With GGA-PBEsol, we obtain for Ga2SeTe2 (Imm2) a computed VBM–CBM gap of 1.0 eV. In the lab, Ga2SeTe2 (defect zincblende, vacancies without long-range order, F-43m) shows a band gap of 1.27 eV (optical transmission and reflectance).
Calculations on Ti2NiAg (P4/mmm) with r²SCAN yield a basal-plane resistivity scaling figure of merit (ρ_0λ) of 6.157 10⁻¹⁶ Ω m² and a (ρλ)_c of 9.902 10⁻¹⁶ Ω m².
Calculations on Ba2AuSb (Fm-3m) (+4.5% biaxial strain in the (001) plane) with LDA yield an atomic volume of 34 Å³ per atom.
With GGA-PBEsol, we obtain for PbHg4Se5 (Imm2) (remark: without LO-TO splitting) an ω_max(Γ) of 171 1/cm.
With r²SCAN, we obtain for chalcopyrite copper aluminum disulfide (remark: without LO-TO splitting) an ω_max(Γ) of 442 1/cm. In experiments on CuAlS2 (I-42d), the highest zone-centre phonon is 446 cm⁻¹ (single crystal, 300 K, Raman scattering).
Calculations on BeCN2 (I-4m2) (+1% uniaxial strain along [001]) with PET-OMat-S (machine-learned potential) (remark: without LO-TO splitting) yield an ω_max(Γ) of 2126 1/cm.
Calculations on barium metavanadate (BaV2O6) (C222) with MACE-MPA-0 (machine-learned potential) yield an atomic volume of 17 Å³ per atom.
Calculations on lautite (CuAsS) with r²SCAN yield an average DOS within approximately ±0.4 eV of the Fermi level of 0.071 states/eV per atom.
Calculations on Sn3As2Se5S (P1) with GGA-PBEsol yield a formation energy of -0.2 eV atom⁻¹.
With GGA-PBEsol, we obtain for platinum ditelluride (PtTe2) (P-3m1) an elastic modulus C33 of 64.72 GPa, an elastic modulus C44 of 39.46 GPa, a polycrystalline Poisson's ratio ν (Hill average) of 0.251, a polycrystalline P-wave velocity of 3.374 km s⁻¹, a transverse acoustic velocity v_T in polycrystalline form of 1.946 km s⁻¹ and a Debye temperature from elastic constants of 222.1 K.
Calculations on Au3NbTe4 (P-43m) with PET-MAD-S 1.6+D3(BJ) (machine-learned potential) yield a polycrystalline P-wave velocity of 2.718 km s⁻¹, a transverse acoustic velocity v_T in polycrystalline form of 1.466 km s⁻¹ and a Debye temperature from elastic constants of 157.7 K.
Calculations on Ca2SnSe3 (Immm) with GGA-PBEsol yield a computed VBM–CBM gap of 1.2 eV.
Calculations on BaPtSi3 (I4mm) with r²SCAN+SOC yield an atomic volume of 20 Å³ per atom.
With PET-OMat-S (machine-learned potential), we obtain for RbBiSe2 (R-3m) (remark: without LO-TO splitting) an ω_max(Γ) of 148 1/cm.
Calculations on Pt5Al (Cmmm) with LDA yield an average DOS within approximately ±0.2 eV of the Fermi level of 0.825 states/eV per atom.
With MACE-MPA-0 (machine-learned potential), we obtain for Ag2TeBr4I2 (I4/m) an atomic volume of 38 Å³ per atom.
With r²SCAN, we obtain for Ir2Ni (P-3m1) (-1% uniaxial strain along [11-20]) a magnetic moment of 0.2 Bohr magnetons per atom.
With r²SCAN, we obtain for Zn2HgBiI3 (Pm) a calculated density of 5.494 g/cm³, a mean nearest-neighbor separation of 2.703 angstrom, a unit-cell edge length a of 7.513 angstrom, a length of lattice vector b of 4.692 angstrom, a c-axis length of 7.906 angstrom and a conventional unit-cell parameter β of 92.69 deg.
Calculations on Na2WO2F4 (C2/m) with r²SCAN+D3(BJ) (remark: without LO-TO splitting) yield an ω_max(Γ) of 905 1/cm.
Calculations on CdMg3S4 (R-3m) with r²SCAN yield a calculated density of 3.553 g/cm³, a mean nearest-neighbor separation of 2.624 angstrom, a unit-cell edge length a of 3.726 angstrom, a c-axis length of 36.58 angstrom and an average S-site bond length (6 nearest neighbors) of 2.637 angstrom.
With GGA-PBEsol, we obtain for Sr2Sn4TeS5 (C2) an atomic volume of 26 Å³ per atom.
Calculations on palladium (Pd) (+1.2% uniaxial strain along [110]) with r²SCAN yield a calculated density of 11.81 g/cm³, a mean nearest-neighbor separation of 2.759 angstrom, a d_min(Pd–first shell) of 2.759 angstrom, a longest center-to-vertex distance in the Pd coordination polyhedron of 2.797 angstrom and an average Poisson strain of -0.469 %. When unstrained Pd (Fm-3m) is measured, the density is 12 g/cm³ (near STP).
Calculations on Cs2Ni2CoS4 (Fmmm) with HSE yield a calculated density of 4.162 g/cm³, a mean nearest-neighbor separation of 2.498 angstrom, a unit-cell edge length a of 5.922 angstrom, a length of lattice vector b of 10.05 angstrom, a c-axis length of 15.30 angstrom and an average distance from Ni to its 4 nearest neighbors of 2.216 angstrom.
With rVV10, we obtain for TiVS4 (P2/m) an atomic volume of 19 Å³ per atom.